{"compound": "rhombohedral AlSiS", "space_group": "R-3m", "method": "rev-vdW-DF2", "calculated bandgap [eV]": 0.95}
{"compound": "trigonal MoNbSe3Te", "space_group": "P3m1", "system": "under biaxial strain of -3% in the (0001) plane, other dimensions fixed", "method": "LDA", "density of states within about 0.2 eV of the Fermi energy [states/eV per atom]": 0.532}
{"compound": "orthorhombic ordered Ta3Te0.5S1.5", "space_group": "Amm2", "method": "r²SCAN+D3(BJ)", "density ρ [g/cc]": 11.52, "average distance from each atom to its closest neighbor [Å]": 2.595, "lattice parameter a [Å]": 4.705, "length of lattice vector b [Å]": 4.701, "cell parameter along the c axis [Å]": 17.07, "average nearest-neighbor distance around Te (CN = 5) [Å]": 2.963}
{"compound": "hexagonal InZr4SiN2", "space_group": "P-6m2", "method": "PBEsol", "atomic volume [Å³/atom]": 16.1}
{"compound": "rhombohedral LuNaPoTe", "space_group": "R-3m", "system": "(2,2) superlattice", "method": "PBEsol", "bulk modulus B [GPa]": 31}
{"compound": "MgAlGaSnAs4", "space_group": "I-4", "method": "TM", "average electron effective mass [m_e]": 0.09}
{"compound": "hexagonal TiTaSi", "space_group": "P-62m", "method": "HISS", "density of states within about 0.2 eV of the Fermi energy [states/eV per atom]": 0.369}
{"compound": "cubic GeSe", "experimental value": "GeSe (Pnma): band gap = 1.2 eV (optical)", "method": "LAK", "calculated bandgap [eV]": 0.39}
{"compound": "tetragonal In2Pt2Sr", "space_group": "I4/mmm", "method": "MS-B86bl", "density of states within about 0.2 eV of the Fermi energy [states/eV per atom]": 0.499}
{"compound": "orthorhombic ordered Sr0.5Ca1.5As", "space_group": "Immm", "method": "SCAN+rVV10", "calculated bandgap [eV]": 0.00}
{"compound": "hexagonal ZnTe", "space_group": "P63mc", "system": "pressure: 2 GPa", "experimental value": "ZnTe (F-43m) at ambient pressure: highest zone-centre phonon = 176.8 cm⁻¹ (inelastic neutron scattering at room temperature)", "method": "Stillinger-Weber (force field)", "remark": "without LO-TO splitting", "highest-frequency Γ mode without LO–TO splitting [cm-1]": 289}
{"compound": "orthorhombic Al3CuTi2", "space_group": "Cmmm", "method": "HISS", "lowest ω_opt(Γ) (< 0 if imaginary) [cm-1]": 137.9}